Cd1 S1 Se1 Zn1 [#25]; Stillinger-Weber (force field); volume: 23.7 Å³ per atom
ordered MgSe₀.₂₅Te₀.₇₅ [#115]; PBEsol (remark: without LO-TO splitting); highest optical phonon frequency at Γ: 290 cm⁻¹
YRu3Si2 [P6/mmm], -1.5% biaxial strain in the (11-20) plane; PBEsol; DOS within ~0.2 eV of E_F: 0.871 states/eV per atom; strain energy: 7.718 meV atom⁻¹; direction-averaged in-plane stress σ_ip (positive for tension): -5.495 GPa
ordered Cd₀.₂₅Zn₀.₇₅O [#38]; PBEsol; compression modulus: 119 GPa
Ge2 N2 O1 [#36], -2.4% (100) biaxial strain; PBEsol; longest center-to-vertex distance in the O coordination polyhedron: 1.781 angstrom; out-of-plane strain ε_⊥ for the (100) orientation: 0.979 %
S2 Se2 Ta1 W1 [#156], +1.5% (0001) biaxial strain; PBE+D3(BJ); unit cell dimension a: 3.336 angstrom; lattice constant c: 24.68 angstrom; calculated density: 8.194 g cm⁻³; average nearest-neighbour interatomic distance: 2.501 angstrom; shortest S–X distance (X in the first shell): 2.437 angstrom; longest center-to-vertex distance in the S coordination polyhedron: 2.458 angstrom
magnesium copper oxide MgCu₃O₄ [#6]; PET-OMat-S (machine-learned potential); compression modulus: 89 GPa
intermetallic PdPt₂ [#194]; PBEsol; calculated bandgap: 0.00 eV
zinc tin oxide ZnSnO₂ [#129]; r²SCAN (remark: doubtful: it includes the strain energy of another functional's geometry); enthalpy of formation: -1.33 eV/atom
2H-MoTe2 [P63/mmc]; HSE06@PBE; calculated smallest direct gap: 1.382 eV; vs experiment: smallest direct gap 1.06 eV (spectroscopic ellipsometry)
gallium tantalum carbide GaTaC₂ [#186]; PBEsol; calculated smallest direct gap: 1.196 eV
lanthanum ruthenium titanium oxide La₂RuTiO₆ [#225], at a pressure of 10 GPa; LDA (remark: doubtful: the gap is so narrow that the bands may be crossed or inverted); calculated bandgap: 0.08 eV
NiAs-type MoN [P63/mmc]; PBEsol; volume: 9.9 Å³ per atom; vs experiment: MoN (P63mc): volume 10.01 Å³/atom (diffraction)
wurtzite gallium monophosphide [#186], -1% (101̄0) biaxial strain; GFN1-xTB (tight binding); volume: 22.2 Å³ per atom; vs experiment: unstrained GaP (F-43m): volume 20.24 Å³/atom (diffraction)
ordered Sc₀.₇₅Al₀.₂₅N [#12]; r²SCANh; calculated bandgap: 1.35 eV
ordered GaTe₀.₅Se₀.₅ [#160], -3.6% (0001) biaxial strain; rev-vdW-DF2; calculated smallest direct gap: 0.803 eV; vs experiment: GaTe0.5Se0.5 (alloy, monoclinic, C2/m): band gap 1.8 eV (nanostructure, photoluminescence)
TiPdGe [P-62m]; AM05; DOS within ~0.2 eV of E_F: 0.479 states/eV per atom
Cd1 Pb1 S1 Se1 [#160], +0.8% (0001) biaxial strain; PBE; volume: 25.3 Å³ per atom
CoNiGe2 [Pmn21], on the lattice of CoNiSi2; r²SCAN; DOS within ~0.2 eV of E_F: 0.330 states/eV per atom
MoS2, sheet, +1.5% biaxial strain in its plane; REBO (force field); lowest zone-center optical phonon frequency (negative if imaginary): 281.5 cm⁻¹
Mg1 Pb2 S2 Se1 [#71], -3.6% (001) biaxial strain; PET-MAD-S 1.6 (machine-learned potential); strain energy: 21.73 meV atom⁻¹; direction-averaged in-plane stress σ_ip (positive for tension): -4.142 GPa
magnesium nickel oxide MgNiO₂ [#166], +2.4% biaxial strain in (0001), no Poisson relaxation; PW91; calculated bandgap: 1.43 eV
intermetallic Cu₆AlBi [#25]; PET-OMat-S (machine-learned potential) (remark: without LO-TO splitting); highest optical phonon frequency at Γ: 300 cm⁻¹
SnTiSi2O8 [Pmmm]; HSE06; calculated smallest direct gap: 2.996 eV